We ran PBEsol on the zinc tungsten fluoride ZnWF₆ (No. 148) (remark: without LO-TO splitting) and found that its maximum zone-center phonon frequency (no LO-TO splitting) is 606 1/cm. We ran PBEsol on the potassium uranium oxide K₂UO₄ (No. 139) (remark: without LO-TO splitting) and found that its maximum zone-center phonon frequency (no LO-TO splitting) is 684 1/cm. We ran MACE-MPA-0 (machine-learned potential) on the calcium vanadium oxide Ca₅VO₆ (No. 12) (uniaxially strained by -2% along [010]) (remark: not the ground state; without LO-TO splitting) and found that its maximum zone-center phonon frequency (no LO-TO splitting) is 442 1/cm. When B11 TiAg is calculated with PET-MAD-S 1.6 (machine-learned potential) (remark: without LO-TO splitting), the maximum zone-center phonon frequency (no LO-TO splitting) is 306 1/cm. We ran r2SCAN on CsRb2ReO4 (I-4) (+2.4% biaxial strain in the (001) plane) (remark: without LO-TO splitting) and found that its maximum zone-center phonon frequency (no LO-TO splitting) is 847 1/cm. When 4H-SiC (at 15 gigapascals) is calculated with PBEsol (remark: without LO-TO splitting), the maximum zone-center phonon frequency (no LO-TO splitting) is 966 1/cm. As measured, SiC (3-layer polytype, F-43m) at ambient pressure has a highest zone-centre phonon of 795 cm⁻¹ (Raman). When the silver indium sulfide AgInS₂ (No. 160) is calculated with PBEsol (remark: without LO-TO splitting), the maximum zone-center phonon frequency (no LO-TO splitting) is 322 1/cm. We ran r2SCAN on the Mn-Ir-Ga compound MnIr₂Ga (No. 123) (remark: without LO-TO splitting) and found that its maximum zone-center phonon frequency (no LO-TO splitting) is 263 1/cm. When Ti4ZrN4 (I4/m) is calculated with PBEsol (remark: without LO-TO splitting), the maximum zone-center phonon frequency (no LO-TO splitting) is 583 1/cm. We ran PBEsol on Si3GeO8 (Pmmm) (remark: without LO-TO splitting) and found that its maximum zone-center phonon frequency (no LO-TO splitting) is 912 1/cm. We ran HSE06+D3 on Zr₃SeS₅ (No. 146) (under biaxial strain of -0.5% in the (0001) plane) (remark: without LO-TO splitting) and found that its maximum zone-center phonon frequency (no LO-TO splitting) is 338 1/cm. We ran r2SCAN+D3(BJ) on Sn₃Pt₂S₈Se₂ (No. 156) (uniaxially strained by -1% along [112̄0]) (remark: without LO-TO splitting) and found that its maximum zone-center phonon frequency (no LO-TO splitting) is 367 1/cm. When Zn₄Se₃Te (No. 160) is calculated with PBEsol (remark: without LO-TO splitting), the maximum zone-center phonon frequency (no LO-TO splitting) is 234 1/cm. We ran r2SCAN on In8SnPb (C2/m) (-0.8% biaxial strain in the (010) plane) (remark: without LO-TO splitting) and found that its maximum zone-center phonon frequency (no LO-TO splitting) is 112 1/cm. When HfIr2Ga (I4/mmm) (-0.8% biaxial strain in the (001) plane) is calculated with PET-OMat-S (machine-learned potential) (remark: without LO-TO splitting), the maximum zone-center phonon frequency (no LO-TO splitting) is 195 1/cm. We ran r2SCAN on Hg₅SSeTe₃ (No. 160) (uniaxially strained by -2% along [0001]) (remark: without LO-TO splitting) and found that its maximum zone-center phonon frequency (no LO-TO splitting) is 243 1/cm. We ran r2SCAN on the Co-Pt-Ni compound CoPtNi₂ (No. 123) (remark: without LO-TO splitting) and found that its maximum zone-center phonon frequency (no LO-TO splitting) is 256 1/cm. We ran MACE-MPA-0 (machine-learned potential) on the Zr-Ta-Ti compound ZrTaTi₂ (No. 225) (remark: without LO-TO splitting) and found that its maximum zone-center phonon frequency (no LO-TO splitting) is 160 1/cm. We ran r2SCAN on SrHfF6 (R-3m) (on the lattice of SrTiF6) (remark: without LO-TO splitting) and found that its maximum zone-center phonon frequency (no LO-TO splitting) is 672 1/cm. We ran PBEsol on Ta₂Pb₂CGe₃ (No. 25) (remark: without LO-TO splitting) and found that its maximum zone-center phonon frequency (no LO-TO splitting) is 667 1/cm. We ran PBEsol on the sodium mercury indium bromide NaHgInBr₆ (No. 149) (remark: without LO-TO splitting) and found that its maximum zone-center phonon frequency (no LO-TO splitting) is 177 1/cm. We ran PBEsol on the Ba-Mg-Pd-Cd compound BaMgPdCd (No. 160) (remark: without LO-TO splitting) and found that its maximum zone-center phonon frequency (no LO-TO splitting) is 257 1/cm. We ran vdW-DF-C09 on the Co-Al compound CoAl₂ (No. 225) (at the lattice parameters of PtAl₂) (remark: without LO-TO splitting) and found that its maximum zone-center phonon frequency (no LO-TO splitting) is 249 1/cm. We ran PBEsol on the gold tin antimonide AuSnSb₂ (No. 65) (remark: without LO-TO splitting) and found that its maximum zone-center phonon frequency (no LO-TO splitting) is 141 1/cm.